Within PBE, chalcopyrite CdSiP₂ (remark: without LO-TO splitting) is found to have a highest Γ-point phonon frequency of 459 cm-1.

In experiments on MnF2 (P42/mnm), the highest zone-centre phonon is 480.5 cm⁻¹ (rutile, antiferromagnetic, 5 K, Raman scattering). Within PBEsol, rutile MnF2 (P42/mnm) (remark: without LO-TO splitting) is found to have a highest Γ-point phonon frequency of 452 cm-1.

In experiments on PbS (Fm-3m), the highest zone-centre phonon is 65 cm⁻¹ (at 300 K). galena (PbS) (Fm-3m) was studied in PET-OMAD, harmonic, on a structure that the potential relaxed and DFT didn't (remark: without LO-TO splitting), where its highest Γ-point phonon frequency equals 71 cm-1.

Within optB86b-vdW, 1T-VSe2 (P-3m1) (remark: without LO-TO splitting) is found to have a highest Γ-point phonon frequency of 338 cm-1.

When LuVO4 (I41/amd) is measured, the highest zone-centre phonon is 901 cm⁻¹ (Raman). zircon-type LuVO₄ (I4₁/amd) was studied in r2SCAN (remark: without LO-TO splitting), where its highest Γ-point phonon frequency equals 922 cm-1.

Experimentally, CoSb3 (Im-3) has a highest zone-centre phonon of 275 cm⁻¹ (infrared reflectivity). skutterudite CoSb₃ was studied in vdW-DF2 (remark: without LO-TO splitting), where its highest Γ-point phonon frequency equals 210 cm-1.

Experiment gives BaSe (Fm-3m) a highest zone-centre phonon of 100 cm⁻¹ (infrared reflection TO mode). Within PET-MAD, harmonic, on a structure that the potential relaxed and DFT didn't, rock-salt BaSe (Fm-3m) (remark: without LO-TO splitting) is found to have a highest Γ-point phonon frequency of 109 cm-1.

mercury chromium sulfide (HgCr₂S₄) (Fd-3m) was studied in r²SCANh (remark: without LO-TO splitting), where its highest Γ-point phonon frequency equals 390 cm-1.

Experiment gives HgSe (F-43m) a highest zone-centre phonon of 132 cm⁻¹ (far-infrared reflectivity). tiemannite (HgSe) was studied in r²SCAN0 (remark: without LO-TO splitting), where its highest Γ-point phonon frequency equals 118 cm-1.

As measured, CrBr3 (R-3) has a highest zone-centre phonon of 278 cm⁻¹ (rhombohedral BiI3 type, single crystal, Raman spectroscopy). rhombohedral CrBr₃ was studied in vdW-DF-cx (remark: without LO-TO splitting), where its highest Γ-point phonon frequency equals 296 cm-1.

Within MS2, Aurivillius-phase SrBi₂Nb₂O₉ (Cmc2₁) (remark: without LO-TO splitting) is found to have a highest Γ-point phonon frequency of 879 cm-1.

Measurements on Bi2Te3 (R-3m) find a highest zone-centre phonon of 137.6 cm⁻¹ (4 K, Raman scattering). Within optB86b-vdW, rhombohedral Bi₂Te₃ (remark: without LO-TO splitting) is found to have a highest Γ-point phonon frequency of 138 cm-1.

Experimentally, NaBr (Fm-3m) has a highest zone-centre phonon of 135 cm⁻¹ (film, far-infrared transmission). rock-salt NaBr (Fm-3m) was studied in revPBE+D3 (remark: without LO-TO splitting), where its highest Γ-point phonon frequency equals 151 cm-1.

Experiment gives NaNO2 (Imm2) a highest zone-centre phonon of 1327 cm⁻¹ (powder, Raman). Within revPBE, NaNO2 (Imm2) (remark: without LO-TO splitting) is found to have a highest Γ-point phonon frequency of 1300 cm-1.

Within HSE06+D3, calcite-type FeBO₃ (remark: D3 may have made this false; without LO-TO splitting) is found to have a highest Γ-point phonon frequency of 1258 cm-1.

In experiments on AgAuTe4 (P2/c), the highest zone-centre phonon is 158 cm⁻¹ (300 K, polarized Raman). Within BEEF-vdW, sylvanite AgAuTe₄ (remark: without LO-TO splitting) is found to have a highest Γ-point phonon frequency of 155 cm-1.